Computed values

crystal, space group, system, functional, result, experiment
CoBa2Se2O6Cl2, #58, -, DFT (PBEsol), lattice constant a 6.768 Å; lattice constant b 12.50 Å; lattice constant c 5.343 Å; density 4.838 g/cm³; mean distance to the nearest neighbour 2.015 Å; shortest distance from Co to its first shell of neighbours 2.035 Å, "a = 6.763, b = 12.645, c = 5.387 Å (293 K, diffraction, on the paper's own axes)"
ordered W0.75Mo0.25Ge0.25Si1.75, #6, -, r2SCAN meta-GGA, lattice constant a 4.540 Å; lattice constant b 4.563 Å; lattice constant c 7.892 Å; density 9.310 g/cm³; mean distance to the nearest neighbour 2.586 Å; β of the conventional cell 90.30 °, -
Pt3SnSe8, #12, -, PBE+D3(BJ), lattice constant a 21.25 Å; lattice constant b 3.800 Å; lattice constant c 6.575 Å; density 8.773 g/cm³; mean distance to the nearest neighbour 2.547 Å; β of the conventional cell 107.7 °, -
AlB3N3As, #156, P = 1 GPa, r2SCAN+D3(BJ), lattice constant a 2.661 Å; lattice constant c 14.07 Å; density 3.394 g/cm³; mean distance to the nearest neighbour 1.753 Å; shortest distance from As to its first shell of neighbours 2.174 Å; longest distance from As to its first shell of neighbours 2.174 Å, -